DFT results

r2SCAN run on Cu₂FeSiS₄ (space group I4̄2m, No. 121) finished: maximum local spin magnetic moment μ_spin within a sphere = 3.23 μB [measured: Cu2FeSiS4 (Pmn21): ordered moment 2.9 μB (for Fe, 2 K, neutron powder diffraction)]